Simulation summary

Within DFT-HSE06, W6Si3C2N (space group P2) is found to have a calculated VBM–CBM gap of 0.00 eV.

the Al7NiTi4 (001) surface (space group Immm, No. 71) (18.0 Å film) was studied in HSEsol, where its calculated VBM–CBM gap equals 0.00 eV.

Within DFT-HSE06, the CuNb2 (100) surface (space group P4/nmm, No. 129) (8.1 Å film) is found to have a calculated VBM–CBM gap of 0.00 eV.

Within SG4, AlGa3InP3As2 (space group C222, No. 21) is found to have a calculated VBM–CBM gap of 1.15 eV.

Within DFT-r2SCAN, WRu4Al3 (space group I4/mmm) is found to have a calculated VBM–CBM gap of 0.00 eV.

the CoLa3 (001) surface (space group Pnma, No. 62) (16.2 Å film) was studied in DFT-HSE06, where its calculated VBM–CBM gap equals 0.00 eV. Experimentally, bulk CoLa3 (Pnma) has a band gap of 0 eV (a metal, no gap).

Within DFT-HSE06, the PdRh4Ti5 (110) surface (space group P4/mmm, No. 123) (8.2 Å film) is found to have a calculated VBM–CBM gap of 0.00 eV.

Within SOGGA, the (0001) surface of TaNb2Co9 (space group R-3m) (12.3 Å film) is found to have a calculated VBM–CBM gap of 0.00 eV.

Within DFT-HSE06, the (001) surface of Ni2Cu (space group C2/c) (6.1 Å film) is found to have a calculated VBM–CBM gap of 0.00 eV.

diindium pentatelluride (In2Te5) (space group C2/m, No. 12) was studied in HISS, where its calculated VBM–CBM gap equals 1.31 eV.

Within DFT-HSE06, the Nb2Fe2O7 (010) surface (space group C2/m, No. 12) (8.1 Å film) is found to have a calculated VBM–CBM gap of 2.88 eV.

Within DFT-HSE06, a (11-20)-cut slab of Al5NiCo2Ru2 (about 8 Å thick (on the ordered crystal's own axes)) is found to have a calculated VBM–CBM gap of 0.00 eV.

PdZrHfMg (space group P4mm, No. 99) was studied in HISS, where its calculated VBM–CBM gap equals 0.00 eV.

Within DFT-HSE06, the B2 IrSc (110) surface (11.3 Å film) is found to have a calculated VBM–CBM gap of 0.00 eV.

Pb3SnSe2Te2 (space group Imm2, No. 44) was studied in DFT-PBEsol, where its calculated VBM–CBM gap equals 0.00 eV.

Within DFT-HSE06, the SnBa5S6 (010) surface (space group C2/m, No. 12) (13.3 Å film) is found to have a calculated VBM–CBM gap of 2.33 eV.

Within WC, a (010)-cut slab of Zn3ZrSc (about 13 Å thick (on the ordered crystal's own axes), with Mg for the outermost Sc) is found to have a calculated VBM–CBM gap of 0.00 eV.

Within DFT (LDA), the Cu8Au2Si (100) surface (space group C2/m, No. 12) (6.3 Å film) is found to have a calculated VBM–CBM gap of 0.00 eV.

A (100) film of Au3Sn4 (about 8 Å thick (on the ordered crystal's own axes), with Bi for the outermost Sn) was studied in DFT-HSE06, where its calculated VBM–CBM gap equals 0.00 eV.

A 2D sheet of Ni2NbTe2Se (space group P21/m, No. 11) (1 layer) was studied in HSE06+D3(BJ), where its calculated VBM–CBM gap equals 0.00 eV.

Within DFT-HSE06, CdHgZn6Se8 (space group Cm) is found to have a calculated VBM–CBM gap of 1.55 eV.

Within DFT-PBEsol, Ir2Cr2C (space group C2/m, No. 12) is found to have a calculated VBM–CBM gap of 0.00 eV.

Within DFT-HSE06, the InIrO4 (001) surface (space group P2/c, No. 13) (7.9 Å film) (remark: doubtful) is found to have a calculated VBM–CBM gap of 0.48 eV.

the Ni2CoTi2Si4 (11-20) surface (space group P3m1, No. 156) (5.8 Å film) was studied in r²SCAN+rVV10, where its calculated VBM–CBM gap equals 0.00 eV.

Within DFT-HSE06, the In2NiDy (001) surface (space group Cmcm, No. 63) (3.7 Å film) is found to have a calculated VBM–CBM gap of 0.00 eV.

the alpha-cristobalite beryllium fluoride (001) surface (9.9 Å film) was studied in DFT-PBEsol, where its calculated VBM–CBM gap equals 6.91 eV.

the SnZnCa (001) surface (space group Pnma, No. 62) (11.9 Å film) was studied in DFT-r2SCAN, where its calculated VBM–CBM gap equals 0.00 eV.

Within DFT-r2SCAN, the CdBe4Te5 (100) surface (space group I-4m2, No. 119) (8.1 Å film) is found to have a calculated VBM–CBM gap of 1.77 eV.

Within DFT-HSE06, AlInSrTe4 (space group P4/nbm, No. 125) is found to have a calculated VBM–CBM gap of 1.47 eV.

Within PBEsol+DMFT, SnVTiTaS8 (space group P2/m, No. 10) is found to have a calculated VBM–CBM gap of 0.00 eV.

The (001) surface of ZrNiSi (space group I4/mmm) (6.5 Å film) was studied in rMS-RPBEl, where its calculated VBM–CBM gap equals 0.00 eV.

Within HSEsol, the BeCN2 (110) surface (space group I-42d, No. 122) (10.9 Å film) is found to have a calculated VBM–CBM gap of 5.73 eV.